First-principles data

[DFT-HSE06] CdBe2S2Se (#36): calculated Eg = 3.61 eV
[DFT (LDA)] MgAlIn2 (I-4m2), +1.5% biaxial strain in the (001) plane: density of states N(E) averaged over approximately EF ± 0.2 eV = 0.392 states/eV per atom, mean Fermi speed = 12.27 10⁵ m/s, mean biaxial stress (tension positive) = 0.969 GPa
[DFT-HSE06] ZrTaC (#157), fixed TaNbC cell: density of states N(E) averaged over approximately EF ± 0.2 eV = 0.414 states/eV per atom
[DFT-PBEsol] Pd3AgAuSn (Pm): volume = 16.1 Å3/atom
[DFT-r2SCAN] CrC (Fm-3m), -0.8% biaxial strain in the (110) plane: density of states N(E) averaged over approximately EF ± 0.2 eV = 0.516 states/eV per atom, mean Fermi speed = 2.580 10⁵ m/s, spin polarization near the Fermi level = 74.55 %, highest spin magnetic moment among all atomic sites = 1.999 Bohr magnetons, total energy per atom referenced to zero strain = 1.571 meV/atom, mean biaxial stress (tension positive) = -3.623 GPa
[r2SCAN+SOC] SnIr2Ti (#139): density of states N(E) averaged over approximately EF ± 0.4 eV = 0.335 states/eV per atom
[PET-OMat-S (machine-learned potential)] Hf3NbCN3 (P3m1): volume = 11.7 Å3/atom
[DFT-PBEsol] CoIrRuNb (#47): Poisson's ratio (Voigt–Reuss–Hill average) = 0.271, polycrystalline longitudinal sound velocity = 6.150 km/s, shear sound speed (polycrystalline) = 3.448 km/s, Debye temperature ΘD from the average sound velocity = 479.2 K
[HSE06+D3] H2HgNCl (#51), [010] axis strained uniaxially by +0.5%: lattice parameter a = 6.787 Å, cell parameter along the b axis = 4.407 Å, c-axis length = 5.062 Å, crystallographic density Dx = 5.529 g cm⁻³, ⟨dNN⟩ = 1.489 Å, shortest Hg nearest-neighbour distance = 2.085 Å; vs measured: unstrained H2HgNCl (phase not stated): density = 5.38 g/cm³ (298 K)
[DFT-PBEsol] GaIrRuCa2Si (#25), under +6.75% shear between [010] and [100]: calculated Eg = 0.00 eV
[DFT-PBEsol] ordered Cd0.5Hg0.5Se0.25S0.5Te0.25 (#6), [010] axis strained uniaxially by +1%: total energy per atom referenced to zero strain = 0.379 meV/atom, axial stress under uniaxial loading (tensile positive) = 0.434 GPa
[DFT-r2SCAN] ordered ZnS0.5Se0.5 (#115): volume = 21.1 Å3/atom
[MACE-MPA-0 (machine-learned potential)] boron monophosphide (#166): volume = 11.5 Å3/atom; vs measured: BP (F-43m): volume = 11.77 Å³/atom (diffraction)
[HSE12] rhombohedral elemental bismuth (#166), +0.8% biaxial strain parallel to (11-20): volume = 36.5 Å3/atom; vs measured: unstrained Bi (R-3m): volume = 35.07 Å³/atom (78 K, diffraction)
[DFT-PBEsol] SnPbLi2S2Se2 (#5): ΔHf = -0.78 eV/atom
[DFT-PBEsol] MgSrO4 (#5): static dielectric constant = 9.0